Calculated properties

* RbPt2IrSe6 [P-31m, No. 162]: r2SCAN+rVV10, for its lowest face surface energy γ 0.25 J m⁻², ionization potential of the surface 2.89 eV
* CuInSeS [I212121]: DFT-r2SCAN calculated energy band gap 0.2 eV; vs measured: CuInSeS (alloy, I-42d): band gap = 1.2 eV